First-principles data

DFT (PBEsol) predicts that the (100) Ag2GeMgTe4 surface in I-42m (12.7 Å film) has an ionisation energy of 5.46 eV.
r2SCAN meta-GGA predicts that a neutral Au vacancy in Mg3Y3Au2Cu in P31m (27-atom cell, from the pure elements) has a ΔEf of 2.66 eV.
r2SCAN meta-GGA gives Ge7Ru8Si in R3 a mixing energy relative to RuSi and RuGe in the P213 structure of 5.753 meV per atom.
MS1 gives a neutral Te self-interstitial (Te_i) in MoS2Te2W in P-3m1 (48-atom cell, from the pure elements) (remark: doubtful: it includes the strain energy of another functional's geometry) a ΔEf of 2.84 eV.
HSE06 hybrid DFT predicts that the neutral As vacancy (V_As) in AlAsC2Nb4 in P-6m2 (32-atom cell, from the pure elements) (remark: doubtful: it includes the strain energy of another functional's geometry) has a ΔEf of 2.45 eV.
HSE06+D3(BJ) predicts that S7SbTa4 in P-3m1 (far pair) has an electronic density of states near the Fermi level (within about 0.4 eV) of 0.481 states/eV per atom.
HSE06 hybrid DFT gives the (100) CuGe2IrLa surface in I-4m2 (6.3 Å film) (remark: doubtful: it includes the strain energy of another functional's geometry) a surface formation energy of 1.25 J/m^2.
r2SCAN meta-GGA gives Cl2CsTl in R3m a bulk modulus B of 18 GPa.
DFT (PBEsol) gives Fe4Mn3Ni4Pd3 in P4mm a C13 of 164.1 GPa, a C33 of 258.1 GPa, a C44 of 112.9 GPa, a highest spin magnetic moment among all atomic sites of 3.670 μB and a Poisson's ratio νH in the Hill approximation of 0.312.
r2SCAN meta-GGA gives a film, in (10-10) orientation, of tin monoarsenide (about 10 Å thick, with Au for the outermost As) a workfunction of 4.26 eV.
CAM-B3LYP predicts that AlCuGa4Te8 in P-42m has a calculated width of the largest electronic gap close to EF of 3.444 eV and a calculated electronic gap between occupied and empty levels of 3.444 eV.
OFR2 predicts that As4Ga2MgSr2 in C2/m has a calculated band gap of 0.00 eV.
r2SCAN meta-GGA predicts that the (11-20) AuMgP surface in P3m1 (10.3 Å film) has an ionisation energy of 4.87 eV.
r2SCAN meta-GGA predicts that Y on the Ru site (Y_Ru) in B2 RuTi (1 in 16) has a cell parameter a of 3.095 Å, a ⟨d⟩ from the doped site to its 8 NNs of 2.798 Å and a per-atom volume change ΔV/V0 of 2.769 %.
DFT (PBEsol) gives the (101) NbTa4W5 surface in P4/mmm (9.4 Å film) a surface formation energy of 3.73 J/m^2.
r2SCAN meta-GGA gives La3Pt4 in R-3 a cell parameter a of 13.94 Å and a cell parameter along the c axis of 5.825 Å. As measured, La3Pt4 (R-3) has a = 13.8, c = 5.83 Å (rhombohedral Pu3Pd4-type, hexagonal setting, powder XRD).
HSE06 hybrid DFT predicts that Bi3In3SeTe5 in Cm has a me* of 0.15 m0.
MACE-MPA-0 (machine-learned potential) predicts that V3GaC in Cmcm (remark: without LO-TO splitting) has a highest phonon wavenumber at q = 0 (without LO–TO splitting) of 528 1/cm.
HSE06 hybrid DFT predicts that the (11-20) AlBaGa surface in P-6m2 (13.3 Å film) has a workfunction of 3.21 eV.
DFT (PBEsol) predicts that the neutral Co vacancy (V_Co) (site 1 of 2) in Co3Fe4 in I4/mmm (35-atom cell) has an average outward relaxation of the first-neighbor shell around the defect of -0.089 Å and a maximum change in position of a host atom of 0.089 Å.
OFR2 gives Ru5V3 in Pbam (remark: doubtful: it includes the strain energy of another functional's geometry) a formation energy per atom of -0.25 eV per atom.
r2SCAN+rVV10 predicts that the neutral Ta vacancy (Vac_Ta) (site 3 of 3) in C6Ta3TiV2 in P3m1 (48-atom cell) has an electronic density of states near the Fermi level (within about 0.4 eV) of 0.331 states/eV per atom.
AM05 predicts that Te on the Br site (Te_Br) in Br6Cs2Mo in Fm-3m (1 in 24) has an electronic density of states near the Fermi level (within about 0.4 eV) of 0.384 states/eV per atom, a spin polarisation in the vicinity of the Fermi level of 96.98 %, a total magnetization of the cell of 7 μB and a highest spin magnetic moment among all atomic sites of 1.748 μB.
r2SCAN meta-GGA predicts that Bi on the As site (Bi_As) in AsCaPPd2 in I4mm (1 in 9) has an electronic density of states near the Fermi level (within about 0.4 eV) of 0.383 states/eV per atom.
HSE06 hybrid DFT predicts that As substituting for Te (site 3 of 5) in a sheet of In2Ga4Te5Se (1 in 15) has a substitutional energy of 1.60 eV.
DFT (PBEsol) gives the (001) Br2Po2Th surface in C2/m (6.7 Å film) a mean nearest-neighbour distance of 2.911 Å, a slab thickness between the outermost nuclei of 5.042 Å and a closest atom–atom distance of 2.899 Å.
MACE-MPA-0 (machine-learned potential) predicts that Ag on the Ni site (Ag_Ni) (next to 2 Co, 8 Fe and 2 Ni) in CoFe4Ni3 in I4/mmm (1 in 12) has a substitutional energy of 1.46 eV.
HSE06 hybrid DFT gives the (0001) In6Pd2Rh surface in P-3m1 (10.8 Å film) a workfunction of 3.85 eV.
HSE06 hybrid DFT predicts that the (311) Cu3Au-type Ir3Ti surface (5.8 Å film) has a calculated band gap of 0.00 eV.
r2SCAN+SOC predicts that the (110) Mg4Rh5Sc surface in P4/mmm (6.6 Å film) has a calculated band gap of 0.00 eV.
r2SCAN+rVV10 predicts that Br6LaRbTl2 in R3 (remark: doubtful: it relaxed to a cell whose proportions differ from the given one's by over 8%) has a formation energy per atom of -1.84 eV per atom.
DFT (PBEsol) predicts that Pb8SeTe7 in Fmm2 has an average distance from Se to its 6 nearest neighbors of 3.121 Å.